Simulation summary

Within mBEEF, Ni substituting for Sc in rock-salt ScS in Fm-3m (1 in 16) is found to have a density of states within about 0.4 eV of the Fermi level of 0.509 states/eV per atom.
Within HSE06, a Ca_Bi⁰ center in Ca5Si2Bi in Fmmm (32-site supercell) is found to have a density of states within about 0.4 eV of the Fermi level of 0.296 states/eV per atom.
Within HSEsol, Sr substituting for V in VPd3 in Pm-3m (1 in 8) is found to have a density of states within about 0.4 eV of the Fermi level of 0.594 states/eV per atom, a spin polarisation near the Fermi level of 45.32 %, a net spin moment of the cell of 11.53 μB and a largest spin moment on one atom of 2.103 μB.
A Si_i⁰ center in Hf4SiN3 in P6_3/mmc (48-site supercell) was studied in PBEsol, where its density of states within about 0.4 eV of the Fermi level equals 0.364 states/eV per atom.
WCr5 in P-1 was studied in PBEsol, where its density of states within about 0.4 eV of the Fermi level equals 0.764 states/eV per atom, its shear modulus (Hill average) equals 126.8 GPa, its Young's modulus (Hill average) equals 331.3 GPa, its Poisson's ratio (Hill average) equals 0.306, its longitudinal speed of sound in a polycrystal equals 6.656 km/s and its transverse speed of sound in a polycrystal equals 3.518 km/s.
Within r2SCAN, tetragonal Fe2B in I4/mcm is found to have a density of states within about 0.4 eV of the Fermi level of 0.462 states/eV per atom, a spin polarisation near the Fermi level of -44.38 % and a largest spin moment on one atom of 2.496 μB. In the lab, it shows an ordered moment of 1.9 μB (tetragonal CuAl2-type, for Fe).
Within HSE12, a Mg_Zn center (6-fold site) in SrZn2 in P6_3/mmc (substituted fraction x = 1/24) is found to have a density of states within about 0.4 eV of the Fermi level of 0.409 states/eV per atom.
Within SCAN+rVV10, V6PtIn in Pm-3 is found to have a density of states within about 0.4 eV of the Fermi level of 1.109 states/eV per atom.
Ba2PdZn4Ge3 in C222 was studied in optPBE-vdW, where its density of states within about 0.4 eV of the Fermi level equals 0.291 states/eV per atom.
A Ta_Ti center in Ti3Nb2Ge3 in P6_3/mcm (substituted fraction x = 1/12) was studied in PBEsol, where its density of states within about 0.4 eV of the Fermi level equals 0.741 states/eV per atom.
Within PBEsol, an As_Pt center in L12 TiPt3 in Pm-3m (substituted fraction x = 1/24) is found to have a density of states within about 0.4 eV of the Fermi level of 0.842 states/eV per atom.
Within HSE06, a P_Se center (site 2 of 2) in Y5SbSe4 in C2/m (substituted fraction x = 1/20) is found to have a density of states within about 0.4 eV of the Fermi level of 0.407 states/eV per atom.
A Cu_Co center in CoNiAs in F-43m (substituted fraction x = 1/8) was studied in r2SCAN (remark: doubtful), where its density of states within about 0.4 eV of the Fermi level equals 0.555 states/eV per atom, its spin polarisation near the Fermi level equals 25.33 %, its net spin moment of the cell equals 5.205 μB and its largest spin moment on one atom equals 1.204 μB.
Within PBEsol, a V_Mo⁰ center (6-fold site) in ZrMoCN in P3 (36-site supercell) is found to have a density of states within about 0.4 eV of the Fermi level of 0.379 states/eV per atom.
A Fe_Co center (site 1 of 2) in Y5Co2Si in Fmmm (substituted fraction x = 1/8) was studied in HISS (remark: doubtful: it relaxed to a cell whose proportions differ from the given one's by over 8%), where its density of states within about 0.4 eV of the Fermi level equals 0.596 states/eV per atom, its spin polarisation near the Fermi level equals 3.42 %, its net spin moment of the cell equals 5.979 μB and its largest spin moment on one atom equals 3.296 μB.
Within PBEsol, a V_La⁰ center in LaAu2Zn2 in I4/mmm (25-site supercell) is found to have a density of states within about 0.4 eV of the Fermi level of 0.534 states/eV per atom.